DFT results

monoclinic Mn₂CoNi (P2/m) | GGA-PBE (remark: not the ground state) | average volume per atom: 11.4 Å^3/atom
cubic CrRh₃ (Pm3̄m) | r²SCAN (remark: doubtful) | average volume per atom: 13.6 Å^3/atom
hexagonal Ba₂Sr₂Mn₃F₁₄ (P6̄2m) | PBE+U | average volume per atom: 15.5 Å^3/atom
tetragonal BiOCl | PBE+D3(BJ) | average volume per atom: 18.6 Å^3/atom [measured: volume = 18.59 Å³/atom (diffraction)]
InB3N4 (Imm2) | PBE+D3(BJ) | average volume per atom: 11.4 Å^3/atom
orthorhombic Rb₂SnO₂ (P2₁2₁2₁), -1.5% (001) biaxial strain | PET-OMat-S+D3(BJ) (machine-learned potential) | average volume per atom: 23.5 Å^3/atom [measured: unstrained Rb2SnO2 (P212121): volume = 24.10 Å³/atom (diffraction)]
ceria (CeO₂) | LDA | average volume per atom: 12.9 Å^3/atom [measured: volume = 13.20 Å³/atom (diffraction)]
orthorhombic Ga₅As₄Sb (Imm2), +0.5% (010) biaxial strain | GFN1-xTB (tight binding) | average volume per atom: 25.2 Å^3/atom
Pd2Si (P-62m), -2% biaxial strain in the (0001) plane | LDA | average volume per atom: 13.5 Å^3/atom [measured: unstrained Pd2Si (P-62m): volume = 13.94 Å³/atom (diffraction)]
rhombohedral ZrTi₂Cr₂N₅ (R3m), uniaxially strained by +2% along [0001] | PET-OMat-S (machine-learned potential) | average volume per atom: 9.9 Å^3/atom
rhombohedral Sb, uniaxially strained by +2% along [112̄0] | GGA-PBEsol | average volume per atom: 30.0 Å^3/atom [measured: unstrained Sb (R-3m): volume = 30.20 Å³/atom (diffraction)]
Cs2SrV4O12 (P4/mmm), -3% uniaxial strain along [001] | MACE-MPA-0+D3(BJ) (machine-learned potential) | average volume per atom: 18.9 Å^3/atom [measured: unstrained Cs2SrV4O12 (P4/mmm): volume = 18.40 Å³/atom (diffraction)]
tetragonal NaBr₂F (P4/mmm), at 0.5 GPa | GGA-PBE | average volume per atom: 24.4 Å^3/atom
Hf4C3N (Pm-3m) | GGA-PBEsol | average volume per atom: 12.1 Å^3/atom
hexagonal HfTiN₂ (P6̄m2) | GGA-PBE | average volume per atom: 10.8 Å^3/atom
rhombohedral WS₂, -0.75% (0001) biaxial strain | r2SCAN+D3(BJ) | average volume per atom: 17.8 Å^3/atom [measured: unstrained WS2 (R3m): volume = 17.74 Å³/atom (diffraction)]
monoclinic Pt₄SiGe₃ (Pm) | GGA-PBEsol | average volume per atom: 15.9 Å^3/atom
Fe (Fm-3m) | GGA-PBEsol (remark: doubtful) | average volume per atom: 9.8 Å^3/atom [measured: Fe (Im-3m): volume = 11.78 Å³/atom (298 K, diffraction)]
orthorhombic PbZrO₃ (Amm2), uniaxially strained by +1% along [010] | r²SCAN | average volume per atom: 14.7 Å^3/atom [measured: unstrained PbZrO3 (Amm2): volume = 14.36 Å³/atom (diffraction)]
trigonal Co₄V₂O₉ (P3̄c1) | PBE+U | average volume per atom: 10.3 Å^3/atom
trigonal In₄TeSeS₂ (P3m1) | PET-OMat-S+D3(BJ) (machine-learned potential) | average volume per atom: 29.2 Å^3/atom
trigonal Hf₂N₂S (P3̄m1) | GGA-PBE | average volume per atom: 14.3 Å^3/atom
trigonal In₃Ga₃Al₂As₈ (P3m1) | GGA-PBE | average volume per atom: 25.9 Å^3/atom
MoCoSi (P-62m), +1.5% uniaxial strain along [11-20] | GGA-PBE | average volume per atom: 12.8 Å^3/atom
monoclinic Ta₃W₂Ru₅ (P2/m), at 12 GPa | GGA-PBE | average volume per atom: 15.0 Å^3/atom
chalcopyrite CuAlS₂ | GGA-PBE | average volume per atom: 18.8 Å^3/atom [measured: volume = 18.57 Å³/atom (diffraction)]
19H-SiC, +1.5% (0001) biaxial strain | PET-MAD-S 1.6+D3(BJ) (machine-learned potential) | average volume per atom: 10.5 Å^3/atom [measured: unstrained SiC (P3m1): volume = 10.34 Å³/atom (diffraction)]
tetragonal NbZrGe₂O₈ (P4̄m2), at 4.5 GPa | GGA-PBEsol | average volume per atom: 10.2 Å^3/atom
cubic perovskite SrTiO₃, uniaxially strained by +2.4% along [111] | PBE+U | average volume per atom: 12.5 Å^3/atom [measured: unstrained SrTiO3 (Pm-3m): volume = 11.85 Å³/atom (diffraction)]
rhombohedral B₅P₃As₂ (R3m), +3% (0001) biaxial strain | GGA-PBEsol | average volume per atom: 13.1 Å^3/atom
monoclinic Te (C2/m), at 0.5 GPa | PET-OMat-S (machine-learned potential) | average volume per atom: 33.2 Å^3/atom [measured: Te (P3221) at ambient pressure: volume = 33.77 Å³/atom (diffraction)]
tetragonal SrHfO₃ | PET-OMAD-S (machine-learned potential) | average volume per atom: 13.4 Å^3/atom